Computed values

formula	symmetry	system	method	remark	result	experiment
tetragonal Ti2MoCo4Al intermetallic	P4/mmm	(101)-oriented surface	DFT-r2SCAN	-	surface energy 2.71 J m⁻²	-
monoclinic Hf2Te5 (hafnium telluride)	P21/m	-	r2SCAN+rVV10	-	formation energy from the elements -0.83 eV atom⁻¹	-
Sc4Ni2In3Si	P2/m	-	DFT-r2SCAN	-	cell volume per atom 19.0 Å3/atom	-
CuNi4Se5	Cmc21	-	r2SCAN+rVV10	-	largest atom-resolved magnetic moment 0.57 μ_B; μ0M 0.00 T; abs(P(EF)) 0.00 %; energetic preference for ferromagnetism over the lowest-lying alternative ordering -8 meV per magnetic atom	-
Pd3S2	R32	(01-12) surface	DFT-r2SCAN	-	surface energy 0.62 J m⁻²	-
monoclinic Ba2CaMnSe4 (barium calcium manganese selenide)	P2/m	-	DFT-r2SCAN	-	mass per unit volume 4.84 g/cm^3; energy relative to competing phases 140 meV per atom; E_coh 4.33 eV atom⁻¹	-
rhombohedral Sc3MgH6 (scandium magnesium hydride)	R-3m	-	DFT-r2SCAN	-	elastic shear modulus 56 GPa; elastic modulus 135 GPa	-
orthorhombic Al2S3 (aluminium sulfide)	Pnma	-	DFT-r2SCAN	-	bulk elastic modulus 48 GPa	-
orthorhombic Y4O5 (yttrium oxide)	Iba2	spin-restricted	DFT-r2SCAN	-	cell volume per atom 16.8 Å3/atom	-
W2O5	Pmma	-	r2SCAN+U	-	formation energy from the elements -2.07 eV atom⁻¹	W2O5 (phase not stated): formation enthalpy = -337.9 kcal/mol (298 K)
monoclinic Sr2ZnSiS5	P21/c	-	r2SCAN+rVV10	-	calculated lowest direct bandgap 3.42 eV	-
orthorhombic SeO2 (selenium dioxide)	Cmce	spin-restricted	r2SCAN+rVV10	-	cell volume per atom 16.3 Å3/atom	SeO2 (P42/mbc): volume = 14.65 Å³/atom (173 K, diffraction)
rhombohedral Mg4V3O7 (magnesium vanadium oxide)	R-3	-	r2SCAN+U	-	spin-spiral stabilization energy relative to the most stable collinear configuration 6.0 meV per magnetic atom; spin-spiral twist rate q 317 ° per nm; spin-spiral wavelength λ 11 Å; departure from collinearity between the closest mutually rotated neighbouring moments in the spiral 79 °	-
Bi3OS2I3	P31m	-	r2SCAN+rVV10	-	cell volume per atom 31.3 Å3/atom	-
quartz-type germania	-	spin-restricted	DFT-r2SCAN	-	formation energy from the elements -1.76 eV atom⁻¹	GeO2 (hexagonal, P3121): formation enthalpy = -551 kJ/mol (298 K)
Ni2GaAlS5	R3m	-	r2SCAN+rVV10	-	energy relative to competing phases 7 meV per atom; E_coh 4.36 eV atom⁻¹	-
monoclinic Bi2(SO4)3 (bismuth(III) sulfate)	C2/c	-	r2SCAN+rVV10	-	mass per unit volume 4.96 g/cm^3; energy relative to competing phases -34 meV per atom; E_coh 4.37 eV atom⁻¹	Bi2(SO4)3 (phase not stated): density = 5.08 g/cm³
Rh3Sn	I4/mmm	-	DFT-r2SCAN	-	formation energy from the elements -0.29 eV atom⁻¹	-
orthorhombic NiPtAl intermetallic	Pnma	-	DFT-r2SCAN	-	formation energy from the elements -0.72 eV atom⁻¹	-
orthorhombic Sr2Mg3S5 (strontium magnesium sulfide)	Pmn21	-	DFT-r2SCAN	-	cell volume per atom 24.7 Å3/atom	-
tetragonal Ti4FeCoRh4Sn4	P-42m	double counting: fixed, bands: r2scan, kelvin: 600	r2SCAN+DMFT at 600 K with a fixed double counting, paramagnetic	-	DMFT spectral gap in the paramagnetic state 0.0 eV; largest dynamically screened local magnetic moment along a single axis in the paramagnetic phase (DMFT) 0.92 μ_B; maximum DMFT instantaneous local moment √⟨m_z²⟩ 1.80 μ_B	-
trigonal Nb2Rh2B3 (niobium rhodium boride)	P-3	-	DFT-r2SCAN	-	magnetization M 0.00 μB/atom	-
rhombohedral TiGeO3	R-3	-	r2SCAN+U+rVV10	-	elastic shear modulus 29 GPa; elastic modulus 73 GPa	-
olivine-type calcium thiosilicate	-	-	r2SCANh	-	cell volume per atom 24.7 Å3/atom	-
tetragonal SnWO3 (tin tungsten oxide)	P4/nmm	-	r2SCAN+rVV10	the magnetic order is undecided	magnetization M 0.05 μB/atom	-
monoclinic NaAgSiF6	P21/c	-	DFT-r2SCAN	-	formation energy from the elements -2.90 eV atom⁻¹	-
orthorhombic SiTe3	Pna21	-	r2SCAN+rVV10	-	cell volume per atom 34.3 Å3/atom	-
orthorhombic SrPtS2 (strontium platinum sulfide)	Cmcm	-	DFT-r2SCAN	-	formation energy from the elements -1.34 eV atom⁻¹	-
monoclinic ScHf3N5 (scandium hafnium nitride)	P21/m	-	DFT-r2SCAN	-	mass per unit volume 10.22 g/cm^3; energy relative to competing phases 83 meV per atom; E_coh 7.09 eV atom⁻¹	-
trigonal LaMnFeCrN4	P32	-	DFT-r2SCAN	-	formation energy from the elements -0.74 eV atom⁻¹	-
tetragonal Ca11La3Sm2O14 (calcium lanthanum samarium oxide)	P4/mmm	-	r2SCAN0	4f levels left out	calculated bandgap 0.00 eV	-
tetragonal Cr3ZnN (chromium zinc nitride)	P-4m2	-	DFT-r2SCAN	-	elastic shear modulus 81 GPa; elastic modulus 202 GPa	-